Calculations on YSc2Mg8 [C2/m] with r2SCAN yield an ε″ (interband, 0.5 eV) of 96, an ε″ (interband, 0.75 eV) of 62, an ε″ (interband, 1 eV) of 40, an ε″ (interband, 1.25 eV) of 33, an ε″ (interband, 1.5 eV) of 26 and an ε″ (interband, 2 eV) of 18.
Calculations on Sr2Cu(BO3)2 [C2/m] with r²SCAN+U yield a V/N of 12 Å^3/atom. As measured, Sr2Cu(BO3)2 (P21/c) has a volume of 12.26 Å³/atom (diffraction).